First-principles data

Task: estimate the HSE06 result for orthorhombic K2BeZnP2 (space group Pmmn).
Answer: magnetic moment 0.00 μB per atom

Task: estimate the r2SCAN+rVV10 result for monoclinic AgTe (space group P2_1/c) (remark: without LO-TO splitting).
Answer: maximum zone-center phonon frequency (no LO-TO splitting) 165 1/cm

Task: estimate the r2SCAN+rVV10 result for monoclinic RhIrI4Cl2 (space group C2).
Answer: static dielectric constant ε0 7.0

Task: estimate the r2SCAN result for MgO.
Answer: CBM effective mass 0.37 m0

Task: estimate the r2SCAN result for tetragonal Ca3Cd2 (space group P4/mbm).
Answer: E_form -0.30 eV atom⁻¹

Task: estimate the r2SCAN+rVV10 result for monoclinic KIO3 (space group Pc).
Answer: V/N 17.1 Å³/atom
Experiment gives KIO3 (P1) a volume of 17.76 Å³/atom (diffraction).

Task: estimate the DD-r2SCANH with spin-orbit coupling result for orthorhombic Sn5SiO4(PO4)2 (space group Iba2).
Answer: energy by which the lowest direct gap exceeds the band gap with the DD-r2SCANH functional 0.03 eV

Q: What does r2SCAN give for tetragonal Ac2BiPo (space group P4/mmm)?
A: The E_form is -1.40 eV atom⁻¹.

Q: What does r2SCAN, at 0 K, by one route give for monoclinic MoO3·H2O (space group P2_1)?
A: The spontaneous polarisation is 35.4 μC/cm2.

Q: What does r2SCAN, for the best-conducting or the mean polarisation give for SrPd2Si2 (space group P4/nmm) (remark: above a zero of ε1 at 3.20 eV that is too damped to count)?
A: The energy of the first plasmon for the polarisation of highest conductivity or averaged over polarisations is 14.92 eV.

Q: What does HSE06 give for rhombohedral LiLa2TaO6 (space group R-3)?
A: The magnetic moment is 0.00 μB per atom.

Task: estimate the G0W0 with spin-orbit coupling result for LiCdInSe3 (space group Cm).
Answer: theoretical bandgap 2.38 eV

Task: estimate the r2SCAN+rVV10 result for tetragonal ReO2I2 (space group I4/mmm).
Answer: density 6.69 g cm⁻³, crystal binding energy relative to isolated atoms 4.28 eV atom⁻¹ and DOS(EF) 0.61 per eV per atom

Q: What does HSE06 give for orthorhombic Ga2Se3 (space group C222_1)?
A: The magnetic moment is 0.00 μB per atom.

Q: What does r2SCAN give for Zr2RhCu (space group Fm-3m)?
A: The V/N is 17.5 Å³/atom.

Q: What does r2SCAN give for cubic SrBe3P3 (space group Pm-3n)?
A: The density is 2.98 g cm⁻³, the decomposition energy (negative if stable) is 88 meV per atom and the DOS(EF) is 0.13 per eV per atom.